First-principles data

Q: What does r²SCAN give for Al8Mo3 [C2/m] (at 600 K)?
A: The a-axis lattice thermal conductivity is 6.8 W/(m·K), the b-direction phonon thermal conductivity kph is 7.5 W/(m·K) and the lattice thermal conductivity along the c axis is 6.4 W/(m·K).

Task: estimate the r²SCAN+rVV10 result for Cl4NaSc [Pbcn] (at 300 K).
Answer: κph 0.93 W/(m·K), lattice thermal conductivity κl in the absence of isotopic disorder 0.94 W/(m·K), lattice thermal conductivity κL for 100 nm grains 0.85 W/(m·K), lattice component of thermal diffusivity 0.60 mm²/s, constant-volume heat capacity 1.56 MJ/(m³ K) and heat-capacity-weighted phonon–phonon linewidth in per cent of frequency 5.2

Task: estimate the r²SCAN+U result for Mn2O14P4Si [C2/c] (at 300 K).
Answer: a-axis lattice thermal conductivity 2.3 W/(m·K), b-direction phonon thermal conductivity kph 2.0 W/(m·K) and lattice thermal conductivity along the c axis 2.4 W/(m·K)

Task: estimate the r²SCAN+U result for CrF6Si [P-1] (at 300 K).
Answer: a-axis lattice thermal conductivity 4.1 W/(m·K), b-direction phonon thermal conductivity kph 3.5 W/(m·K) and lattice thermal conductivity along the c axis 5.7 W/(m·K)

Task: estimate the r²SCAN+rVV10 result for PS2ScSe2 [P-1] (at 300 K).
Answer: κph 2.2 W/(m·K), lattice thermal conductivity κl in the absence of isotopic disorder 2.3 W/(m·K), lattice thermal conductivity κL for 100 nm grains 1.6 W/(m·K), lattice component of thermal diffusivity 1.5 mm²/s, constant-volume heat capacity 1.54 MJ/(m³ K) and heat-capacity-weighted phonon–phonon linewidth in per cent of frequency 2.0

Task: estimate the r²SCAN result for AlCuSeTe [Cc] (at 600 K).
Answer: a-axis lattice thermal conductivity 2.9 W/(m·K), b-direction phonon thermal conductivity kph 2.8 W/(m·K) and lattice thermal conductivity along the c axis 3.1 W/(m·K)

Task: estimate the r²SCAN+rVV10 result for Ga2Te3 [Imm2] (at 600 K).
Answer: κph 1.8 W/(m·K), lattice thermal conductivity κl in the absence of isotopic disorder 1.8 W/(m·K), lattice thermal conductivity κL for 100 nm grains 1.5 W/(m·K), lattice component of thermal diffusivity 1.4 mm²/s, constant-volume heat capacity 1.31 MJ/(m³ K) and heat-capacity-weighted phonon–phonon linewidth in per cent of frequency 2.8

Q: What does r²SCAN+rVV10 give for Ca4As2Te [Fd-3m] (at 300 K)?
A: The κph is 3.1 W/(m·K), the lattice thermal conductivity κl in the absence of isotopic disorder is 3.2 W/(m·K), the lattice thermal conductivity κL for 100 nm grains is 2.2 W/(m·K), the lattice component of thermal diffusivity is 2.7 mm²/s, the constant-volume heat capacity is 1.14 MJ/(m³ K) and the heat-capacity-weighted phonon–phonon linewidth in per cent of frequency is 1.3.

Q: What does r²SCAN give for half-Heusler FeNbSb (at 300 K)?
A: The κph is 31 W/(m·K), the lattice thermal conductivity κl in the absence of isotopic disorder is 31 W/(m·K), the lattice thermal conductivity κL for 100 nm grains is 18 W/(m·K), the lattice component of thermal diffusivity is 14 mm²/s, the constant-volume heat capacity is 2.19 MJ/(m³ K) and the heat-capacity-weighted phonon–phonon linewidth in per cent of frequency is 0.48.
In experiments on FeNbSb (F-43m), the thermal conductivity is 17 W/(m K) (polycrystal, 295 K).

Task: estimate the r²SCAN result for As2BaCu2O8 [P21/c] (at 300 K).
Answer: κph 1.3 W/(m·K), lattice thermal conductivity κl in the absence of isotopic disorder 1.3 W/(m·K), lattice thermal conductivity κL for 100 nm grains 1.2 W/(m·K), lattice component of thermal diffusivity 0.59 mm²/s, constant-volume heat capacity 2.23 MJ/(m³ K) and heat-capacity-weighted phonon–phonon linewidth in per cent of frequency 4.1

Task: estimate the r²SCAN+U result for CaMg14NiO16 [Pmmm] (at 600 K).
Answer: κph 11 W/(m·K), lattice thermal conductivity κl in the absence of isotopic disorder 11 W/(m·K), lattice thermal conductivity κL for 100 nm grains 6.8 W/(m·K), lattice component of thermal diffusivity 2.8 mm²/s, constant-volume heat capacity 4.00 MJ/(m³ K) and heat-capacity-weighted phonon–phonon linewidth in per cent of frequency 2.7

Q: What does r²SCAN+rVV10 give for BaTe2 [I4/mcm] (at 300 K)?
A: The a-axis lattice thermal conductivity is 1.6 W/(m·K), the b-direction phonon thermal conductivity kph is 1.6 W/(m·K) and the lattice thermal conductivity along the c axis is 1.6 W/(m·K).